First-principles data

Gd1 O3 Ti1 in No. 194; r²SCAN; density of states N(E) averaged over approximately E_F ± 0.2 eV: 0.513 states/eV per atom; spin polarization near E_F: 41.16 %; maximum spin magnetic moment on a single atom: 6.736 Bohr magnetons
Ag4 Sc5 Zn1 in No. 123, -4.5% [110] uniaxial strain; MS-PBEl; density of states N(E) averaged over approximately E_F ± 0.2 eV: 0.703 states/eV per atom
Mo1 Pt1 in No. 51, +1% [100] uniaxial strain; LDA+SOC; density of states N(E) averaged over approximately E_F ± 0.2 eV: 0.786 states/eV per atom; mean Fermi speed: 3.474 10⁵ m/s
Ga2 S2 Te1 in No. 166, -3% biaxial strain parallel to (0001), zero out-of-plane strain; TM; density of states N(E) averaged over approximately E_F ± 0.2 eV: 0.235 states/eV per atom
UCo4Sn in F-43m; TASK; density of states N(E) averaged over approximately E_F ± 0.2 eV: 1.050 states/eV per atom
B2 RhFe in No. 221; rSCAN; density of states N(E) averaged over approximately E_F ± 0.2 eV: 0.870 states/eV per atom; mean Fermi speed: 3.214 10⁵ m/s; spin polarization near E_F: -82.54 %; maximum spin magnetic moment on a single atom: 3.370 Bohr magnetons [measured: ordered moment = 3.3 μB (for Fe, neutron diffraction)]
B19 WIr in No. 51, +1.12% shear, axes [001] and [100]; r²SCAN; density of states N(E) averaged over approximately E_F ± 0.2 eV: 0.593 states/eV per atom; mean Fermi speed: 5.668 10⁵ m/s; strain energy: 0.994 meV/atom; shear stress: 1.936 GPa
Mo1 Ti1 in No. 227; HSE; density of states N(E) averaged over approximately E_F ± 0.2 eV: 1.176 states/eV per atom; arithmetic mean of the Voigt and Reuss shear moduli: 42.09 GPa; Young's modulus (Voigt–Reuss–Hill average): 117.7 GPa; elastic constant C11: 258.2 GPa; elastic constant C12: 160.2 GPa; elastic constant C44: 38.03 GPa
Co4 Ga5 Mn1 in No. 123; optPBE-vdW; density of states N(E) averaged over approximately E_F ± 0.2 eV: 0.477 states/eV per atom; spin polarization near E_F: 1.36 %; maximum spin magnetic moment on a single atom: 2.317 Bohr magnetons
Hg2 Mg1 S2 Se1 in No. 107; vdW-DF3-opt2; density of states N(E) averaged over approximately E_F ± 0.2 eV: 0.261 states/eV per atom
Cu1 Pt1 Sn6 in No. 148; DFT-LDA; density of states N(E) averaged over approximately E_F ± 0.2 eV: 0.421 states/eV per atom
Ti2CoAl5 in P4/mmm, at 1.5 GPa; LDA+SOC; density of states N(E) averaged over approximately E_F ± 0.2 eV: 0.677 states/eV per atom; maximum spin magnetic moment on a single atom: 0.314 Bohr magnetons; magnitude of the largest atomic orbital magnetic moment: 0.023 Bohr magnetons